We ran mBJ on Ge2Zr3O10 (R-3m) (under 2 GPa pressure) and found that its effective mass of electrons is 1.55 mₑ.
When K2AgSb (Cmcm) is calculated with WC, the effective mass of electrons is 0.42 mₑ.
When LiBiI4 (Imma) (+0.5% biaxial strain in the (001) plane) is calculated with DFT (r2SCAN), the effective mass of electrons is 0.40 mₑ.
When Al5P3As2 (I-4m2) is calculated with PW91 (remark: doubtful), the effective mass of electrons is 0.34 mₑ.
When SnAl2HfO6 (P4/mmm) (under 6 GPa pressure) is calculated with DFT (PBE), the effective mass of electrons is 0.49 mₑ.
We ran DFT (PBEsol) on 4H-SiC (uniaxial strain ∥ [1-100]: +0.8%) (remark: doubtful: the result may have an error that comes from the set-up or the analysis) and found that its effective mass of electrons is 0.35 mₑ. As measured, unstrained SiC (4H, P63mc) has an electron mass of 0.4 m_e (per valley with 3 valleys, used for Richardson constant on (0001)).
When Sn2PF (Pmn21) is calculated with DFT (PBEsol), the effective mass of electrons is 0.21 mₑ.
We ran mBJ on CdGa2S4 (Fd-3m) (uniaxial strain ∥ [001]: +2.4%) and found that its effective mass of electrons is 0.49 mₑ. Experiment gives unstrained CdGa2S4 (I-4) an electron mass of 0.19 m_e (single crystal, in the basal plane, 10 K, analysis of measured exciton spectra).
When GaAlO3 (Cm) (+1% biaxial strain in the (001) plane) is calculated with DFT (PBE), the effective mass of electrons is 0.30 mₑ.
When ScInY2O6 (R3) (-2% (10-10) biaxial strain) is calculated with DFT (PBEsol), the effective mass of electrons is 0.48 mₑ.
When K3Sb (P63/mmc) is calculated with GLLB-SC, the effective mass of electrons is 0.25 mₑ.
We ran DFT (r2SCAN) on NaCuH2S2 (Pccm) (+1% biaxial strain parallel to (010), zero out-of-plane strain) and found that its effective mass of electrons is 0.40 mₑ.
We ran DFT (r2SCAN) on Ta3N5 (Imm2) (-3% (001) biaxial strain) and found that its effective mass of electrons is 1.03 mₑ.
We ran DFT (r2SCAN) on Sn3Si2GeO12 (P2) and found that its effective mass of electrons is 0.43 mₑ.
When TlAlF4 (I4/mcm) is calculated with PW91, the effective mass of electrons is 0.54 mₑ.
We ran DFT (PBE) on Si2As3PO14 (P1) (+2% (001) biaxial strain) and found that its effective mass of electrons is 0.49 mₑ.
We ran WC on BaCaTi2O6 (Amm2) (remark: doubtful) and found that its effective mass of electrons is 0.69 mₑ.
We ran DFT (PBEsol) on Bi2InGaO6 (P-6m2) and found that its effective mass of electrons is 0.36 mₑ.
When Cu2InGaO4 (P-3m1) is calculated with WC, the effective mass of electrons is 0.47 mₑ.
When Ga3AlN4 (P3m1) (-1.6% uniaxial strain along [0001]) is calculated with DFT (PBEsol), the effective mass of electrons is 0.21 mₑ.
We ran LAK on SiGe3S8 (C2) and found that its effective mass of electrons is 0.66 mₑ.
We ran DFT (PBEsol) on Ca2MgZn3O6 (R3) (-3% biaxial strain parallel to (0001), zero out-of-plane strain) and found that its effective mass of electrons is 0.26 mₑ.
When GeHf2N4 (Pm) is calculated with DFT (PBEsol), the effective mass of electrons is 0.41 mₑ.
When SiGe3O8 (Immm) (-3% biaxial strain parallel to (001), zero out-of-plane strain) is calculated with DFT-LDA, the effective mass of electrons is 0.36 mₑ.
When SnPbO2 (Cm) is calculated with rev-vdW-DF2, the effective mass of electrons is 0.32 mₑ.
When CdPb5S6 (Cmm2) is calculated with GLLB-SC (remark: doubtful), the effective mass of electrons is 0.24 mₑ.
We ran BLYP on BaSr2Cl6 (P-6) and found that its effective mass of electrons is 0.60 mₑ.
When Ga8Te3Se3S2 (Pm) (under +4.5% shear between [100] and [010]) is calculated with PBE+D3, the effective mass of electrons is 0.14 mₑ.
We ran DFT (r2SCAN) on KScHf2O6 (P4/mmm) (remark: doubtful) and found that its effective mass of electrons is 1.28 mₑ.
We ran rev-vdW-DF2 on GeF2 (P212121) (-4.5% (100) biaxial strain) and found that its effective mass of electrons is 0.96 mₑ.
When Bi4O4Cl3Br (Amm2) (+3% biaxial strain parallel to (001), zero out-of-plane strain) is calculated with vdW-DF2, the effective mass of electrons is 0.39 mₑ.
When HfGe2SiO8 (P3) (+2.4% (0001) biaxial strain) is calculated with DFT (PBEsol), the effective mass of electrons is 0.86 mₑ.